DFT results

Compound  Symmetry  Case  Theory  Remark  Result  expt.
monoclinic Al3InN4  #8  -  PBEsol  -  unit-cell parameter a 11.78 Å; b lattice parameter 3.206 Å; cell length c 5.574 Å; volumetric mass density 4.493 g/cm³; mean nearest-neighbor separation 1.920 Å; conventional unit cell angle β 117.8 degrees  -
fcc nickel  -  spins antiparallel between neighbouring (001) planes  PBE  -  maximum local spin moment 0.000 μ_B  Ni (Fm-3m): ordered moment 0.6 μB (for Ni, reduced to saturation at 0 K)
In3P2As  I-4m2  -0.8% biaxial strain in the (100) plane  HSE06  -  calculated bandgap energy 1.06 eV  -
cubic perovskite lanthanum aluminate  -  -  PBE+D3(BJ)  -  cell volume per atom 10.8 Å3/atom  volume 11.08 Å³/atom (diffraction)
cubic In3Li  #221  -  PW91  -  polycrystalline longitudinal sound velocity 2.656 km s⁻¹; polycrystalline transverse sound velocity 1.212 km s⁻¹; Debye temperature from elastic constants 140.5 K  -
orthorhombic Al12NbTaTi2  #47  -1% [100] uniaxial strain  SevenNet-l3i5 (machine-learned potential)  -  cell volume per atom 15.9 Å3/atom  -
tetragonal Pb5STe4  #139  biaxially strained by +1% in the (001) plane  PBEsol  -  unit-cell parameter a 4.540 Å; cell length c 31.62 Å; volumetric mass density 8.042 g/cm³; mean nearest-neighbor separation 3.104 Å; minimum first-shell distance around Te 3.152 Å; longest Te–neighbour distance in the first coordination sphere 3.302 Å  -
Mo7Rh3  P3m1  -  PET-OMat-S (machine-learned potential)  -  lowest optical-branch frequency at the BZ center (negative for an imaginary mode) -68.42 cm-1  -
tetragonal HfAl2BaO6  #123  -  MACE-MPA-0+D3(BJ) (machine-learned potential)  -  lowest optical-branch frequency at the BZ center (negative for an imaginary mode) -179.7 cm-1  -
AuCo4In3  P-6m2  -  r²SCAN  -  total magnetic moment per atom 1.00 μB/atom  -
InGaAs2  P3m1  -  LDA  -  cell volume per atom 24.9 Å3/atom  -
8H-zinc sulfide  -  +3% [0001] uniaxial strain  r²SCAN  -  calculated bandgap energy 2.54 eV  unstrained ZnS (8H, P63mc): band gap 3.83 eV
tetragonal water  #102  -  MACE-MPA-0+D3(BJ) (machine-learned potential)  -  E − E(C2221) 26.03 meV per atom  -
cubic ruthenium dioxide  #205  -  r²SCAN  -  unit-cell parameter a 4.838 Å; volumetric mass density 7.805 g/cm³; mean nearest-neighbor separation 1.981 Å  a = 4.859 Å (time-of-flight neutron powder diffraction); RuO2 (tetragonal, P42/mnm): density 6970 kg/m³ (298 K)
trigonal Hg2SSe  #156  -3.6% (0001) biaxial strain, out-of-plane dimension fixed  PBEsol  -  mean in-plane stress (negative in compression) -5.080 GPa  -
rhombohedral tin dioxide  #155  -  PET-OMAD-S (machine-learned potential)  -  cell volume per atom 25.8 Å3/atom  SnO2 (P42/mnm): volume 11.92 Å³/atom (diffraction)
monoclinic AlInSc3N5  #8  biaxially strained by +3.6% in the (100) plane  PBE  -  directionally averaged hole effective mass (harmonic mean) 0.546 m0; energy difference ΔE with respect to the unstrained lattice 33.12 meV per atom; mean in-plane stress (negative in compression) 11.97 GPa  -
tetragonal PbSn2Si  #115  -  TPSS  -  formation energy per atom 0.26 eV per atom  -
orthorhombic Mg3SSe2  #44  -  HSE06@PBE  -  calculated lowest direct band-gap energy E_dir 3.575 eV  -
orthorhombic In2PSb  #21  -  PBE  -  cell volume per atom 24.6 Å3/atom  -
rhombohedral sodium nitrate  #160  -  PBE  -  electron effective mass 1.81 m0  -
tetragonal Bi4MnZrCa2  #115  -  PBE  doubtful: it includes the strain energy of another functional's geometry  formation energy per atom -0.37 eV per atom  -
cubic tin telluride  -  pressure: 6 GPa  MACE-MPA-0 (machine-learned potential)  -  cell volume per atom 28.9 Å3/atom  SnTe (Fm-3m) at ambient pressure: volume 31.11 Å³/atom (diffraction)
SnHfO3  Pm-3m  at 12 GPa  LDA (VWN)  -  calculated lowest direct band-gap energy E_dir 1.680 eV  -